DFT results

At the HSE06 level, Bi1 O2 Se1 Y1 (Cmcm, #63) shows a mean interatomic distance between yttrium and its 4 nearest neighbouring atoms of 2.253 Å.
According to PBEsol, Li2CaPbBr6 (R3) has a bulk modulus B0 of 22 GPa.
According to SevenNet-0 (machine-learned potential), ordered Ta0.5Nb0.5SbO5 (Amm2, #38) has a lowest zone-center optical phonon frequency (negative if imaginary) of 64.41 1/cm.
At the MACE-MPA-0 (machine-learned potential) level, Al7Sb (P-6m2) (remark: without LO-TO splitting) shows a highest Γ-point phonon frequency of 234 1/cm.
According to mBEEF, Hf4 N1 O1 (Cmmm, #65) (in the Hf4CN lattice) has a DOS within ~0.2 eV of EF of 0.394 states/eV per atom.
At the HSE06 level, ordered Mg0.25Cd0.75Se (P-43m, #215) shows a calculated Eg (direct) of 2.036 eV.
According to mBJ, LiZnP (lithium zinc phosphide) (P4/nmm, #129) has a calculated energy gap of 1.83 eV. Measurements on LiZnP (F-43m) find a band gap of 2.12 eV (95 K).
At the WC level, Te (tellurium) (R-3, #148) (pressurized to 0.5 GPa) shows a volume of 33.3 Å³/atom. Experiment gives Te (P3221) at ambient pressure a volume of 33.77 Å³/atom (diffraction).
At the LDA level, Li2CaSi (F-43m) shows a formation enthalpy of -0.32 eV/atom.
According to HSE06, TiNb5 intermetallic (Cmmm, #65) has a volume of 17.7 Å³/atom.
At the HSE06 level, Rh2AgCu3 intermetallic (P4/mmm, #123) shows a DOS within ~0.2 eV of EF of 0.443 states/eV per atom, a spin polarisation near the Fermi level of -47.41 % and a maximum local spin moment of 1.190 Bohr magnetons.
At the rVV10 level, Ga1 In1 Se2 Te1 (Cm, #8) shows a bulk modulus B0 of 32 GPa.
According to LDA, Ca3AlO (Pm-3m) (-1% uniaxial strain along [110]) (remark: doubtful: the k-mesh, or the interpolation on it, may be too coarse; without LO-TO splitting) has a highest Γ-point phonon frequency of 317 1/cm.
At the HSE06 level, NbFe2In intermetallic (Fm-3m, #225) (-1% isotropic strain within the (110) plane) shows a volume of 13.8 Å³/atom.
According to HSEsol, the hafnium zirconium germanide HfZrGe (P4/nmm, #129) has a calculated energy gap of 0.00 eV.
At the PBEsol on HSE06 bands + spin-orbit coupling level, ordered Ga0.25Al0.75N (R3m, #160) (+2% isotropic strain within the (0001) plane) shows an orientation-averaged electron mobility at 300 K of 547.1 cm²/Vs, an average electron mobility μe parallel to the strain plane at 300 K of 570.5 cm²/Vs, an out-of-plane component of the electron mobility μn under in-plane strain (300 K) of 500.3 cm²/Vs, a 300 K hole mobility μp, avg. over crystal directions of 25.22 cm²/Vs, a μh (strain-plane average, 300 K) of 37.47 cm²/Vs and a mobility of holes along the normal to the strained plane at T = 300 K of 0.711 cm²/Vs. Measurements on Ga0.25Al0.75N (alloy, P63mc) find an electron mobility of 21.1 cm²/(V s) (film, 9.5e+18 carriers per cm³, n-type, Si-doped).
According to PET-OMAD-S (machine-learned potential), the lutetium tungsten oxide LuWO4 (P2/c, #13) (pressurized to 20 GPa) has a volume of 10.5 Å³/atom.
At the PBEsol level, the nickel zinc germanide NiZnGe (Imma, #74) shows a DOS within ~0.2 eV of EF of 0.520 states/eV per atom, a G_Hill of 47.28 GPa, a Young's modulus E in the Hill approximation of 125.1 GPa, a ν (Hill average) of 0.323, a polycrystalline longitudinal sound velocity of 4.938 km s⁻¹ and a transverse sound velocity vt of the polycrystalline aggregate of 2.523 km s⁻¹.
According to PBEsol, InGa2N3 (P3m1) has a calculated energy gap of 0.47 eV.
According to r2SCAN, the iron zinc germanide Fe6ZnGe (P4/mmm, #123) (+1.6% isotropic strain within the (001) plane) (remark: without LO-TO splitting) has a highest Γ-point phonon frequency of 309 1/cm.
At the SCAN level, ZrNbB4 (Pmmm) (1 + 1 superlattice) shows a DOS within ~0.4 eV of EF of 0.252 states/eV per atom.
According to r2SCAN+D3(BJ)+SOC, PdInSn intermetallic (P42/mmc, #131) has a DOS within ~0.2 eV of EF of 0.323 states/eV per atom.
At the PBEsol level, TaSi2 (tantalum disilicide) (Fddd, #70) shows a volume of 14.4 Å³/atom. As measured, TaSi2 (P6422) has a volume of 14.47 Å³/atom (diffraction).
At the MACE-MPA-0 (machine-learned potential) level, Rh3Si2 (C2/m) shows a largest normal-mode wavenumber at the simulation cell's Brillouin-zone center of 394.8 1/cm.
At the PBEsol level, As1 Ge1 Nb1 (P4/nmm, #129) shows a phonon contribution to the basal-plane electrical resistivity at 300 K of 53.81 μΩ cm, a phonon contribution to the c-axis resistivity at 300 K of 57.80 μΩ cm, an e-ph coupling constant of 0.284 and an electron mean free path at 300 K of 6.349 nm.
According to PBEsol, Mg3ZnO4 (P-6m2) (+1.5% biaxial strain in the (0001) plane) has a volume of 11.3 Å³/atom.
According to r2SCAN+SOC, SrCuO2 (Cmcm) (at 7.5 GPa) has a calculated energy gap of 0.00 eV. When SrCuO2 (Cmcm) is measured, the optical gap is 1.42 eV (roughly, for light polarised along the Cu–O chains, at 300 K, by optical absorption and photoreflectance, on a single crystal).
At the PET-OMat-S (machine-learned potential) level, B1 In2 N5 Sc2 (R3m, #160) (remark: without LO-TO splitting) shows a highest Γ-point phonon frequency of 646 1/cm.
According to MACE-MPA-0 (machine-learned potential), the strontium palladium oxide SrPd4O8 (R-3m, #166) (remark: without LO-TO splitting) has a highest Γ-point phonon frequency of 493 1/cm.
At the WC level, the potassium magnesium antimonide KMg4Sb3 (R-3m, #166) shows a formation enthalpy of -0.47 eV/atom.
At the HSE06 level, Ge2SnSSe2 (I4mm) shows a calculated energy gap of 0.71 eV.
At the optB88-vdW level, Cd1 Ga1 Sb1 Te1 (R3m, #160) shows a volume of 33.5 Å³/atom.